Calculated properties

compound  space group  case  method  remark  result  measured
Ca₄HoO(BO₃)₃  #8  at a temperature of 300 K  r2SCAN meta-GGA  -  κ_L along b 1.6 W/m-K; lattice thermal conductivity κ_l in the c direction 2.3 W/m-K  -
NaYRuH₆  #216  at a temperature of 300 K  r2SCAN meta-GGA  -  phonon thermal conductivity (κ_ph) 14 W/m-K; isotopically pure lattice thermal conductivity 14 W/m-K; lattice thermal conductivity of a polycrystal with 100 nm grains 9.1 W/m-K; lattice thermal diffusivity (D_lat) 6.5 mm²/s; heat-capacity-weighted anharmonic linewidth (% of frequency) 0.94  -
Li₂CN₂  #139  at a temperature of 300 K  r2SCAN meta-GGA  -  a-axis lattice thermal conductivity 26 W/m-K; κ_L along b 26 W/m-K; lattice thermal conductivity κ_l in the c direction 17 W/m-K  -
Y₂Mo₃O₁₂  #32  at a temperature of 300 K  r2SCAN meta-GGA  -  phonon thermal conductivity (κ_ph) 1.2 W/m-K; isotopically pure lattice thermal conductivity 1.2 W/m-K; lattice thermal conductivity of a polycrystal with 100 nm grains 1.0 W/m-K; lattice thermal diffusivity (D_lat) 0.64 mm²/s; heat-capacity-weighted anharmonic linewidth (% of frequency) 3.6  -
Ni(SCN)₂  #12  at a temperature of 300 K  r2SCAN+rVV10  -  a-axis lattice thermal conductivity 15 W/m-K; κ_L along b 7.8 W/m-K; lattice thermal conductivity κ_l in the c direction 2.5 W/m-K  -
orthorhombic VO(SO₄)  -  at a temperature of 300 K  r2SCAN+U  -  phonon thermal conductivity (κ_ph) 4.4 W/m-K; isotopically pure lattice thermal conductivity 4.4 W/m-K; lattice thermal conductivity of a polycrystal with 100 nm grains 3.5 W/m-K; lattice thermal diffusivity (D_lat) 1.9 mm²/s; heat-capacity-weighted anharmonic linewidth (% of frequency) 2.2  -
GdWO4Br  P-1  at 300 K  r2SCAN meta-GGA  -  a-axis lattice thermal conductivity 0.97 W/m-K; κ_L along b 0.98 W/m-K; lattice thermal conductivity κ_l in the c direction 1.0 W/m-K  -
CsVO₃  #57  at a temperature of 300 K  r2SCAN meta-GGA  -  phonon thermal conductivity (κ_ph) 1.3 W/m-K; isotopically pure lattice thermal conductivity 1.3 W/m-K; lattice thermal conductivity of a polycrystal with 100 nm grains 1.2 W/m-K; lattice thermal diffusivity (D_lat) 0.77 mm²/s; heat-capacity-weighted anharmonic linewidth (% of frequency) 4.8  -
Ag₂MnTeO₆  #146  at a temperature of 600 K  r2SCAN+U  -  a-axis lattice thermal conductivity 1.6 W/m-K; κ_L along b 1.6 W/m-K; lattice thermal conductivity κ_l in the c direction 0.66 W/m-K  -
MgSO4·H2O  C2/c  at 300 K  r2SCAN meta-GGA  -  a-axis lattice thermal conductivity 6.3 W/m-K; κ_L along b 5.7 W/m-K; lattice thermal conductivity κ_l in the c direction 5.1 W/m-K  -
Ca₃Ge₃Mo₂O₁₂  #230  at a temperature of 300 K  r2SCAN+U  -  phonon thermal conductivity (κ_ph) 5.7 W/m-K; isotopically pure lattice thermal conductivity 5.7 W/m-K; lattice thermal conductivity of a polycrystal with 100 nm grains 4.0 W/m-K; lattice thermal diffusivity (D_lat) 2.2 mm²/s; volumetric heat capacity at constant volume 2.53 MJ/(m³ K); heat-capacity-weighted anharmonic linewidth (% of frequency) 1.3  -
CaAl₂SiO₄(OH)₄  #88  at a temperature of 300 K  r2SCAN meta-GGA  -  lattice thermal conductivity κ_l in the c direction 5.1 W/m-K  -
KLaP₄O₁₂  #4  at a temperature of 300 K  r2SCAN meta-GGA  -  phonon thermal conductivity (κ_ph) 1.1 W/m-K; isotopically pure lattice thermal conductivity 1.1 W/m-K; lattice thermal conductivity of a polycrystal with 100 nm grains 0.95 W/m-K; lattice thermal diffusivity (D_lat) 0.56 mm²/s; heat-capacity-weighted anharmonic linewidth (% of frequency) 3.0  -
NaZnPO4  P21/c  at 300 K  r2SCAN meta-GGA  -  phonon thermal conductivity (κ_ph) 2.3 W/m-K; isotopically pure lattice thermal conductivity 2.3 W/m-K; lattice thermal conductivity of a polycrystal with 100 nm grains 1.7 W/m-K; lattice thermal diffusivity (D_lat) 1.1 mm²/s; heat-capacity-weighted anharmonic linewidth (% of frequency) 3.2  -
Ca₆Co(CN₂)₂N₃  #18  at a temperature of 300 K  r2SCAN meta-GGA  -  a-axis lattice thermal conductivity 2.9 W/m-K; κ_L along b 1.8 W/m-K; lattice thermal conductivity κ_l in the c direction 5.2 W/m-K  -
alpha-YC₂  -  at a temperature of 600 K  r2SCAN meta-GGA  metallic, and in good metals electrons carry most of the heat; by r2SCAN, their part is 51 W/(m K) at 300 K; the lattice part leaves out scattering by electrons, so may be too high  a-axis lattice thermal conductivity 9.6 W/m-K; κ_L along b 9.6 W/m-K; lattice thermal conductivity κ_l in the c direction 26 W/m-K  -
Mn₂Ru(CN)₆  #162  at a temperature of 300 K  r2SCAN meta-GGA  -  a-axis lattice thermal conductivity 3.6 W/m-K; κ_L along b 3.6 W/m-K; lattice thermal conductivity κ_l in the c direction 4.4 W/m-K  -
Ni3Se4O10Cl2  C2/m  at 300 K  r2SCAN+U  -  a-axis lattice thermal conductivity 1.3 W/m-K  -
Sr₂CoTaO₆  #225  at a temperature of 600 K  r2SCAN+U  -  phonon thermal conductivity (κ_ph) 3.8 W/m-K; isotopically pure lattice thermal conductivity 3.8 W/m-K; lattice thermal conductivity of a polycrystal with 100 nm grains 3.5 W/m-K; lattice thermal diffusivity (D_lat) 1.1 mm²/s; heat-capacity-weighted anharmonic linewidth (% of frequency) 5.0; cubic anharmonicity of the forces at classical thermal amplitudes as a percentage of the harmonic term 19  -
anhydrite (CaSO4)  Cmcm  at 300 K  r2SCAN meta-GGA  -  a-axis lattice thermal conductivity 5.8 W/m-K; κ_L along b 6.7 W/m-K; lattice thermal conductivity κ_l in the c direction 6.1 W/m-K  thermal conductivity = 5.15 W/(m K) (anhydrite, 273 K), thermal conductivity = 5.23 W/(m K) (polycrystal, 98.9% dense, 302 K, steady-state measurement on a machined disk)
PdSO3  P21/m  at 300 K  r2SCAN+rVV10  -  phonon thermal conductivity (κ_ph) 9.3 W/m-K; isotopically pure lattice thermal conductivity 9.4 W/m-K; lattice thermal conductivity of a polycrystal with 100 nm grains 6.7 W/m-K; lattice thermal diffusivity (D_lat) 4.6 mm²/s; heat-capacity-weighted anharmonic linewidth (% of frequency) 1.6  -
Nd₂Co(SO₄)₂(TeO₃)₂  #2  at a temperature of 300 K  r2SCAN+U  -  a-axis lattice thermal conductivity 2.8 W/m-K; κ_L along b 1.7 W/m-K; lattice thermal conductivity κ_l in the c direction 1.7 W/m-K  -
MgPt₃(SO₄)₆  #146  at a temperature of 300 K  r2SCAN meta-GGA  -  a-axis lattice thermal conductivity 1.3 W/m-K; κ_L along b 1.3 W/m-K; lattice thermal conductivity κ_l in the c direction 1.1 W/m-K  -
bradleyite (Na₃Mg(CO₃)(PO₄))  -  at a temperature of 300 K  r2SCAN meta-GGA  -  a-axis lattice thermal conductivity 1.8 W/m-K; κ_L along b 2.4 W/m-K; lattice thermal conductivity κ_l in the c direction 1.9 W/m-K  -